Rb2Ag8Te3Se3 (space group Pmm2)
functional: PBEsol
mean atomic volume: 25.1 Å³/atom

β-Ga2O3 (space group C2/m), -2% biaxial strain in the (100) plane
functional: GFN1-xTB (tight binding)
mean atomic volume: 11.0 Å³/atom
experiment: unstrained Ga2O3 (C2/m): volume 10.44 Å³/atom (273 K, diffraction)

CdAl<sub>2</sub>O<sub>4</sub> (space group Imma)
functional: PBEsol
directionally averaged hole effective mass (harmonic mean): 1.134 m0
G<sub>VRH</sub>: 83.42 GPa
VRH-averaged elastic modulus E: 218.3 GPa
relative energy vs. the Cmcm polymorph: 103.0 meV/atom
Poisson's ratio (Hill): 0.309

Na<sub>2</sub>TaO<sub>3</sub> (space group C2/m)
functional: HSEsol
calculated VBM–CBM gap: 1.74 eV

CdIn<sub>2</sub>SiO<sub>6</sub> (space group P-6m2)
functional: SevenNet-l3i5 (machine-learned potential)
mean atomic volume: 13.2 Å³/atom

Ni (space group Fm-3m)
functional: revPBE
density of states at the Fermi energy: 1.689 states/eV per atom
⟨v<sub>F</sub>⟩: 2.922 10⁵ m/s
spin polarization ratio near the Fermi energy: -78.54 %
G<sub>VRH</sub>: 92.22 GPa
VRH-averaged elastic modulus E: 237.8 GPa
elastic modulus C<sub>11</sub>: 264.4 GPa
experiment: shear modulus 75 GPa (fcc), Young's modulus 207 GPa (bulk), C11 247 GPa (cubic, single crystal, 298 K)

YHfCo<sub>11</sub> (space group Imm2)
functional: PET-OMat-S (machine-learned potential)
remark: without LO-TO splitting
highest Γ-point phonon frequency: 323 cm-1

W3MoGeSi7 (space group Imm2)
functional: PET-OMat-S (machine-learned potential)
mean atomic volume: 13.9 Å³/atom

MgZr2P3Cl (space group P4/mmm)
functional: RPBE
calculated VBM–CBM gap: 0.00 eV

Ga<sub>3</sub>Al<sub>2</sub>Sb<sub>5</sub> (space group R3m)
functional: r2SCAN
mean atomic volume: 29.1 Å³/atom

AuAgSb<sub>3</sub> (space group C2)
functional: PBEsol
Sb-site bond distance averaged over the first neighbor shell: 3.033 Å

InGa<sub>2</sub>P<sub>3</sub> (space group I-4m2), biaxial ε<sub>∥</sub> = +2.25%, (110) plane
functional: PBEsol
E<sub>strain</sub>: 7.694 meV/atom
average of the two in-plane principal stresses (tension taken as positive): 2.519 GPa

Fe3TlO4 (space group I4/m)
functional: r2SCAN
net spin moment: 0.00 μB/atom

LiVP<sub>2</sub>O<sub>7</sub> (space group P2<sub>1</sub>)
functional: PBE+U
mean atomic volume: 12.4 Å³/atom

SnSiGe2 (space group Pmm2), at 3 GPa
functional: GFN1-xTB (tight binding)
mean atomic volume: 24.6 Å³/atom

Pb2SnTi3O9 (space group P4/mmm), at 4 GPa
functional: LDA
mean atomic volume: 11.5 Å³/atom

cubic BaMoO<sub>3</sub>
functional: PBEsol
density of states within about 0.4 eV of the Fermi energy: 0.384 states/eV per atom

anatase (TiO<sub>2</sub>)
functional: PBEsol
wavenumber of the lowest-lying optical phonon at the Brillouin zone centre (negative if imaginary): 139.6 cm-1

Gd<sub>2</sub>ErFeSi<sub>3</sub> (space group Cmcm)
functional: PBE+U
mean atomic volume: 20.0 Å³/atom

La<sub>2</sub>AuO<sub>4</sub> (space group I4/mmm)
functional: SCAN
remark: doubtful: it includes the strain energy of another functional's geometry
E<sub>form</sub>: -2.79 eV atom⁻¹

Fe<sub>3</sub>Co<sub>2</sub>Pd<sub>5</sub> (space group C2/m)
functional: EAM (force field)
remark: without LO-TO splitting
highest Γ-point phonon frequency: 251 cm-1

Ba<sub>2</sub>CeMoS<sub>6</sub> (space group P4/mmm)
functional: WC
net spin moment: 0.13 μB/atom

KAgAlF<sub>5</sub> (space group Pmmm)
functional: PBEsol
remark: doubtful
directionally averaged hole effective mass (harmonic mean): 4.845 m0

Cr<sub>2</sub>NbC<sub>3</sub> (space group P-3m1)
functional: SevenNet-0 (machine-learned potential)
G<sub>VRH</sub>: 77.94 GPa
VRH-averaged elastic modulus E: 215.5 GPa
elastic modulus C<sub>11</sub>: 444.7 GPa
elastic modulus C<sub>12</sub>: 308.2 GPa
elastic modulus C<sub>13</sub>: 246.9 GPa
elastic modulus C<sub>33</sub>: 329.7 GPa

ordered In₀.₂₅Ga₀.₂₅Al₀.₅N (space group Cm), (001)-plane biaxial strain: +1.6%
functional: PBE
a-axis lattice constant: 12.14 Å
lattice parameter b: 3.304 Å
c: 5.629 Å
mass per unit volume: 4.927 g cm⁻³
nearest-neighbor distance averaged over all atoms: 1.957 Å
shortest Al–neighbor distance in the first coordination shell: 1.898 Å

In<sub>4</sub>PAs<sub>2</sub>Sb (space group R3m)
functional: GFN1-xTB (tight binding)
mean atomic volume: 29.1 Å³/atom

Ga<sub>2</sub>SeS (space group P6<sub>3</sub>mc)
functional: PBE+D3(BJ)
E<sub>form</sub>: -0.64 eV atom⁻¹

TiVO<sub>3</sub> (space group R3c)
functional: LDA
remark: not the ground state
net spin moment: 0.24 μB/atom

CdZrO<sub>3</sub> (space group R3c)
functional: vdW-DF2
elastic modulus C<sub>13</sub>: 96.44 GPa
elastic modulus C<sub>33</sub>: 178.6 GPa
elastic modulus C<sub>44</sub>: 62.23 GPa
Poisson's ratio (Hill): 0.309
longitudinal sound velocity v<sub>l</sub> (polycrystalline): 6.195 km s⁻¹
aggregate shear-wave velocity V<sub>S</sub>: 3.259 km s⁻¹

KMnGeO4 (space group P21)
functional: r2SCAN
max. atomic spin moment m<sub>s</sub>: 3.630 Bohr magnetons

cubic GaN, ε<sub>biax</sub> = +3% in the (110) plane, all other strains zero
functional: LDA
directionally averaged hole effective mass (harmonic mean): 0.309 m0
E<sub>strain</sub>: 29.80 meV/atom
average of the two in-plane principal stresses (tension taken as positive): 13.51 GPa
experiment: unstrained GaN (wurtzite, P63mc): hole mass 0.8 m_e (approximate)

HgCd<sub>2</sub>S<sub>2</sub>Se (space group P3m1)
functional: MACE-MPA-0 (machine-learned potential)
elastic modulus C<sub>44</sub>: 11.24 GPa
Poisson's ratio (Hill): 0.371
longitudinal sound velocity v<sub>l</sub> (polycrystalline): 3.336 km s⁻¹
aggregate shear-wave velocity V<sub>S</sub>: 1.508 km s⁻¹
Θ<sub>D</sub> (elastic): 167.0 K